Simulation summary

Within r²SCAN, Na2Si2O5 (Pbam) is found to have a volume of 12.6 Å³ per atom. In experiments on Na2Si2O5 (P21/c), the volume is 13.64 Å³/atom (diffraction).
ZnSc<sub>2</sub>Ga<sub>2</sub>O<sub>7</sub> (P3m1, No. 156) was studied in r²SCAN, where its volume equals 11.2 Å³ per atom.
CuAl<sub>5</sub>S<sub>8</sub> thiospinel was studied in r2SCAN+rVV10, where its volume equals 17.4 Å³ per atom.
ordered Ga<sub>0.5</sub>Al<sub>1.5</sub>O<sub>3</sub> (I4<sub>1</sub>/amd, No. 141) was studied in HSE06, where its volume equals 9.7 Å³ per atom.
Within r²SCAN, KNa<sub>2</sub>SrPd<sub>6</sub>B<sub>2</sub> (P6/mmm, No. 191) is found to have a volume of 18.6 Å³ per atom.
Within r²SCAN, CuBe2AlS4 (Pmn21) is found to have a volume of 16.4 Å³ per atom.
Ag<sub>11</sub>V<sub>12</sub>O<sub>36</sub> (C2, No. 5) was studied in r2SCAN+U, where its volume equals 14.5 Å³ per atom.
YbGaAlSe<sub>2</sub>S<sub>2</sub> (P4, No. 75) was studied in r²SCAN, where its volume equals 23.2 Å³ per atom.
Within r²SCAN, Tc<sub>3</sub>Co (Pmm2, No. 25) is found to have a volume of 13.3 Å³ per atom.
stishovite (SiO<sub>2</sub>) was studied in r2SCAN0, where its volume equals 7.6 Å³ per atom. When it is measured, the volume is 7.75 Å³/atom (diffraction).
Ba<sub>8</sub>Cu<sub>3</sub>(HAsO<sub>4</sub>)(AsO<sub>4</sub>)<sub>6</sub>(SO<sub>4</sub>) (P1, No. 1) was studied in r2SCAN+U, where its volume equals 17.2 Å³ per atom.
Within r²SCAN, (NH<sub>4</sub>)<sub>3</sub>Zn<sub>5</sub>In<sub>2</sub>F<sub>15</sub> (C2, No. 5) is found to have a volume of 9.4 Å³ per atom.
Within r²SCAN, Cr<sub>4</sub>C<sub>3</sub>N (R3m, No. 160) is found to have a volume of 8.3 Å³ per atom.
Within r²SCAN, LaAg<sub>3</sub>AlTa<sub>3</sub>O<sub>12</sub> (R-3c, No. 167) is found to have a volume of 12.0 Å³ per atom.
Within r2SCAN+rVV10, Na<sub>3</sub>Ba<sub>4</sub>AgTe<sub>4</sub>F<sub>4</sub> (P-42m, No. 111) is found to have a volume of 26.3 Å³ per atom.
Within r²SCAN, Zn2TiGeN4 (I-4) is found to have a volume of 11.7 Å³ per atom.